{"compound": "Sc2AlSb3", "space_group": "P-6m2", "method": "DFT (PBEsol)", "formation enthalpy [eV per atom]": -0.55}
{"compound": "ordered Hg0.25Zn0.75S0.5Se0.5", "space_group": "Amm2", "system": "-1% isotropic strain within the (010) plane", "method": "PBEsol+D3", "computed lowest direct bandgap [eV]": 0.742}
{"compound": "LuNbMo4 intermetallic", "space_group": "F-43m", "method": "DFT (PBE)", "average DOS within approximately ±0.2 eV of the Fermi level [states/eV per atom]": 0.515}
{"compound": "VNbO4 (vanadium niobium oxide)", "space_group": "P-421m", "system": "-1.6% isotropic strain within the (110) plane", "method": "CHGNet 0.3.0 (machine-learned potential)", "strain energy [meV per atom]": 7.151, "average in-plane normal stress (+ tensile, − compressive) [GPa]": -6.734}
{"compound": "Ba2ZrTiO6", "space_group": "P4mm", "system": "at 6 GPa", "method": "PBEsol+U", "computed E_gap [eV]": 2.64, "measured": "Ba2ZrTiO6 (alloy, Pm-3m) at ambient pressure: band gap 3.3 eV (diffuse reflectance)"}
{"compound": "ordered Ga0.2Al0.8As", "space_group": "R3m", "system": "-1.2% uniaxial deformation along [0001]", "method": "DFT (PBEsol)", "cell length a [Å]": 4.026, "lattice constant c [Å]": 48.56, "theoretical density [g/cm^3]": 4.036, "average nearest-neighbour interatomic distance [Å]": 2.444, "distance from arsenic to the closest atom in its first coordination shell [Å]": 2.440, "largest As–ligand distance in the first coordination shell [Å]": 2.457}
{"compound": "Sc2AlBiO6 (scandium aluminum bismuth oxide)", "space_group": "R3", "system": "(0001)-plane biaxial strain: +2%, cell clamped out of plane", "method": "PET-MAD-S 1.6 (machine-learned potential)", "strain energy [meV per atom]": 12.28, "average in-plane normal stress (+ tensile, − compressive) [GPa]": 8.260}
{"compound": "rutile-type zirconium oxide", "space_group": "P42/mnm", "method": "DFT (r2SCAN)", "remark": "doubtful", "electron effective mass m* [m₀]": 0.82}
{"compound": "CaSnF6", "space_group": "R-3", "method": "DFT (PBE)", "average volume per atom [Å3/atom]": 18.5}
{"compound": "Y4ZnAs4O", "space_group": "P-43m", "method": "SevenNet-0 (machine-learned potential)", "remark": "without LO-TO splitting", "highest-frequency Γ mode without LO–TO splitting [cm-1]": 439}
{"compound": "Ga2PBr", "system": "ultrathin sheet", "method": "DFT (PBEsol)", "work function φ [eV]": 5.34}
{"compound": "FeCoNi intermetallic", "space_group": "Amm2", "system": "+1.5% isotropic strain within the (001) plane", "method": "EAM (force field)", "strain energy [meV per atom]": 3.400, "average in-plane normal stress (+ tensile, − compressive) [GPa]": 3.162}
{"compound": "InGa2P2As", "space_group": "P3m1", "method": "DFT (r2SCAN)", "cell length a [Å]": 4.001, "lattice constant c [Å]": 9.890, "theoretical density [g/cm^3]": 4.738, "average nearest-neighbour interatomic distance [Å]": 2.427, "distance from gallium to the closest atom in its first coordination shell [Å]": 2.366, "largest Ga–ligand distance in the first coordination shell [Å]": 2.436}
{"compound": "MnPtGa intermetallic", "space_group": "P63/mmc", "method": "DFT (LDA)", "average volume per atom [Å3/atom]": 13.8, "measured": "volume 15.08 Å³/atom (diffraction)"}
{"compound": "BaReO3 (barium rhenium oxide)", "space_group": "P63mc", "system": "+1% isotropic strain within the (0001) plane", "method": "DFT (PBEsol)", "cell length a [Å]": 5.799, "lattice constant c [Å]": 5.355, "theoretical density [g/cm^3]": 7.913, "average nearest-neighbour interatomic distance [Å]": 2.155, "distance from rhenium to the closest atom in its first coordination shell [Å]": 2.011, "largest Re–ligand distance in the first coordination shell [Å]": 2.028}
{"compound": "β-quartz germanium oxide", "space_group": "P6222", "method": "HSE06+D3(BJ)-ATM", "computed E_gap [eV]": 5.28, "measured": "GeO2 (amorphous): optical gap 5.6 eV (absorption edge, fused glass)"}
{"compound": "Mg2LaTaO6 (magnesium lanthanum tantalum oxide)", "space_group": "C2/m", "method": "MACE-MPA-0 (machine-learned potential)", "average volume per atom [Å3/atom]": 13.9}
{"compound": "BaTiO3 (barium titanium oxide)", "space_group": "P63/mmc", "method": "DFT (PBE)", "average volume per atom [Å3/atom]": 15.1, "measured": "BaTiO3 (R3m): volume 12.84 Å³/atom (diffraction)"}
{"compound": "MnTiO3", "space_group": "R3c", "system": "-3% biaxial strain in the (0001) plane", "method": "MACE-MPA-0 (machine-learned potential)", "strain energy [meV per atom]": 21.31, "average in-plane normal stress (+ tensile, − compressive) [GPa]": -9.987}
{"compound": "GaAlCO", "space_group": "P3m1", "system": "at 20 GPa", "method": "RPBE", "computed E_gap [eV]": 0.00}
{"compound": "rhombohedral silver bismuth diselenide", "method": "revTPSS", "remark": "doubtful: it includes the strain energy of another functional's geometry", "formation enthalpy [eV per atom]": -0.26, "measured": "AgBiSe2 (P-3m1): formation enthalpy -94.1 kJ/mol (298 K, EMF)"}
{"compound": "BiLiOS", "space_group": "P4/nmm", "method": "DFT (LDA)", "electron effective mass m* [m₀]": 0.26}
{"compound": "NiSnO2Cl2", "system": "ultrathin sheet, uniaxial Δa/a0 = +0.75%, with a the shortest lattice vector", "method": "HSEsol", "remark": "doubtful", "electron affinity (EA) [eV]": 4.13}
{"compound": "Ti3PtSi4 (titanium platinum silicide)", "space_group": "Pm", "system": "+1% isotropic strain within the (001) plane", "method": "DFT (PBE)", "average DOS within approximately ±0.2 eV of the Fermi level [states/eV per atom]": 0.641}
{"compound": "ScAlO3 (scandium orthoaluminate)", "space_group": "R3c", "method": "DFT (LDA)", "computed E_gap [eV]": 4.59}
{"compound": "A15 Ta3Au", "system": "+3% isotropic strain within the (110) plane", "method": "SevenNet-0 (machine-learned potential)", "strain energy [meV per atom]": 18.60, "average in-plane normal stress (+ tensile, − compressive) [GPa]": 5.404}
{"compound": "ordered Cd0.6Zn0.4S", "space_group": "R3m", "method": "DFT (PBE)", "cell length a [Å]": 4.046, "lattice constant c [Å]": 50.05, "theoretical density [g/cm^3]": 4.411, "average nearest-neighbour interatomic distance [Å]": 2.439}
{"compound": "Cr2As (chromium arsenide)", "space_group": "P4/nmm", "system": "+1% isotropic strain within the (001) plane", "method": "DFT (LDA)", "average DOS within approximately ±0.4 eV of the Fermi level [states/eV per atom]": 1.056, "largest atomic spin magnetic moment [Bohr magnetons]": 1.026, "strain energy [meV per atom]": 3.003, "average in-plane normal stress (+ tensile, − compressive) [GPa]": 3.486, "measured": "unstrained Cr2As (P4/nmm): ordered moment 1.34 μB (for Cr, neutron diffraction)"}
{"compound": "TiTaRu2 intermetallic", "space_group": "P4/mmm", "method": "AM05", "lowest Γ-point phonon frequency excluding acoustic modes (imaginary reported as negative) [cm-1]": 130.8}
{"compound": "MgZn2In2O6 (magnesium zinc indium oxide)", "space_group": "R3m", "system": "(0001)-plane biaxial strain: +2.4%, cell clamped out of plane", "method": "DFT (PBEsol)", "average nearest-neighbour interatomic distance [Å]": 2.028, "distance from zinc to the closest atom in its first coordination shell [Å]": 1.958, "largest Zn–ligand distance in the first coordination shell [Å]": 2.096}
{"compound": "ordered Sn0.5Si2.5Ge2C", "space_group": "Cm", "system": "+2.4% uniaxial deformation along [100]", "method": "DFT (PBE)", "cell length a [Å]": 16.75, "b lattice parameter [Å]": 3.718, "lattice constant c [Å]": 7.495, "theoretical density [g/cm^3]": 4.196, "average nearest-neighbour interatomic distance [Å]": 2.156, "distance from carbon to the closest atom in its first coordination shell [Å]": 1.918}
{"compound": "Ti3P-type Ta3Si", "method": "DFT (r2SCAN)", "average volume per atom [Å3/atom]": 16.8}